Calculated properties

formula; symmetry; case; measured; functional; remark; result
BaCdAsF; P4/nmm; +1.5% uniaxial strain along [001], other dimensions held; -; GGA-PBEsol; -; lowest optical phonon at the zone centre (negative if imaginary) 55.70 cm⁻¹
21H-SiC; -; -2% isotropic strain within the (0001) plane; -; GGA-PBEsol; -; "energy relative to the unstrained cell 16.07 meV/atom; mean in-plane stress, positive in tension -12.93 GPa"
hcp Ar; P63/mmc; -; Ar (Fm-3m): band gap 14.2 eV (exciton series limit in absorption and reflection); evGW0@PBEsol; -; calculated band gap 13.8 eV
AuAg8; I4/mmm; -; -; PET-MAD-S 1.6 (machine-learned potential); -; volume 17 Å³/atom
Sc2Pd4ZnIn; C2/m; C2/m configuration; -; PET-OMAD-S (machine-learned potential); -; volume 16 Å³/atom
WS3; Pbcn; -; -; rev-vdW-DF2; -; longest distance from S to its first shell of neighbours 2.341 Å
Sc2HfPd; P4/mmm; -; -; GGA-PBEsol; -; formation energy -0.4 eV/atom
InSeBr; P63mc; -; -; PET-OMAD-S+D3(BJ) (machine-learned potential); without LO-TO splitting; highest zone-center phonon 220 cm-1
Rb2AsGeH; P21/m; -; -; r²SCAN; -; bulk modulus 22 GPa
Sr2Sb2O7; Cmcm; -; -; MACE-MPA-0+D3(BJ) (machine-learned potential); -; bulk modulus 120 GPa
HfCuSi; P63/mmc; -; -; HSE; without LO-TO splitting; highest zone-center phonon 384 cm-1
Zr2IrNiGe4; Pm; uniaxial [001] strain of +3%; -; MS2; -; density of states within about 0.2 eV of the Fermi level 0.350 states/eV per atom
InTe2; P-3m1; -; -; HISS; -; volume 30 Å³/atom
CdS; P3m1; lattice parameters set to HgS values; unstrained CdS (hexagonal, P63mc): band gap 2.42 eV; HSE; -; calculated band gap 2.1 eV
pyrite-type SiO2; Pa-3; -; SiO2 (P3221): volume 12.55 Å³/atom (diffraction); HSE; -; volume 7 Å³/atom
Ta3SnC; Cmcm; -; -; MACE-MPA-0 (machine-learned potential); -; formation energy -0.3 eV/atom